LiBaF3 (Pm-3m): theory against experiment

### C11
| source | value | notes |
|---|---|---|
| SevenNet-0+D3(BJ) (machine-learned potential) | 119 GPa | calculated |
| DFT (r2SCAN) | 141 GPa | calculated |
| DFT-PBEsol | 140.9 GPa | calculated |
| PBE+D3 | 123.8 GPa | calculated |
| measured | 130 GPa | - |

### Band gap
| source | value | notes |
|---|---|---|
| r2SCAN+D4 | 7.41 eV | calculated |
| GW (G0W0@LDA) | 10.16 eV | calculated |
| HSE06+D3 | 8.80 eV | calculated |
| DFT-PBE | 6.67 eV | calculated |
| DFT (LDA) | 6.59 eV | calculated |
| r2SCAN+D3(BJ) | 7.28 eV | calculated |
| PBE0 | 9.50 eV | calculated |
| GW (G0W0@PBE) | 9.88 eV | calculated |
| revPBE | 6.68 eV | calculated |
| DFT-PBEsol | 6.61 eV | calculated |
| PBE+D3 | 6.68 eV | calculated |
| PBEsol+D3(BJ) | 6.59 eV | calculated |
| revPBE+D3 | 6.78 eV | calculated |
| DFT (r2SCAN) | 7.40 eV | calculated |
| measured | 9.8 eV | - |
| measured | 10.08 eV | optical gap, single crystal, VUV absorption edge |

### Lattice constant a
| source | value | notes |
|---|---|---|
| B3LYP | 4.033 Å | calculated |
| r2SCAN+rVV10 | 3.96 Å | calculated |
| r2SCAN+D3 | 3.964 Å | calculated |
| DFT (LDA) | 3.888 Å | calculated |
| DFT (r2SCAN) | 3.975 Å | calculated |
| DFT-PBEsol | 3.955 Å | calculated |
| HSEsol | 3.939 Å | calculated |
| revPBE+D3 | 4.024 Å | calculated |
| PBE+D3 | 3.997 Å | calculated |
| PBE0 | 3.992 Å | calculated |
| BLYP | 4.079 Å | calculated |
| hybrid DFT (HSE06) | 3.998 Å | calculated |
| revPBE | 4.099 Å | calculated |
| DFT-PBE | 4.036 Å | calculated |
| measured | 3.996 Å | inverse cubic perovskite, X-ray powder diffraction |
| measured | 3.995 Å | - |
| measured | 4 Å | perovskite |

### Transverse speed of sound
| source | value | notes |
|---|---|---|
| PBE+D3 | 2.891 km/s | calculated |
| DFT-PBEsol | 2.973 km/s | calculated |
| SevenNet-0+D3(BJ) (machine-learned potential) | 2.735 km/s | calculated |
| DFT (r2SCAN) | 3.05 km/s | calculated |
| measured | 2.956 km/s | single crystal, 293 K, Hill average of single-crystal constants, ultrasonic pulse |

### Static dielectric constant
| source | value | notes |
|---|---|---|
| BLYP | 21.1 | calculated |
| hybrid DFT (HSE06) | 16.1 | calculated |
| PBE0 | 15.6 | calculated |
| r2SCAN+D4 | 12.7 | calculated |
| DFT-PBE | 19.28 | calculated |
| r2SCAN0 | 12.2 | calculated |
| r2SCANh | 12.7 | calculated |
| B3LYP | 17.1 | calculated |
| DFT-PBEsol | 15.04 | calculated |
| RPBE | 31.6 | calculated |
| revPBE+D3 | 17.3 | calculated |
| r2SCAN+rVV10 | 11.9 | calculated |
| DFT (r2SCAN) | 13 | calculated |
| DFT (LDA) | 12.04 | calculated |
| measured | 11.71 | cubic |

### Bulk modulus
| source | value | notes |
|---|---|---|
| PBE+D3 | 70.72 GPa | calculated |
| SevenNet-0+D3(BJ) (machine-learned potential) | 67.53 GPa | calculated |
| DFT (r2SCAN) | 80 GPa | calculated |
| DFT-PBEsol | 79.69 GPa | calculated |
| measured | 74.24 GPa | single crystal, 293 K, adiabatic, ultrasonic pulse |
| measured | 75.9 GPa | powder, equation of state from high-pressure diffraction |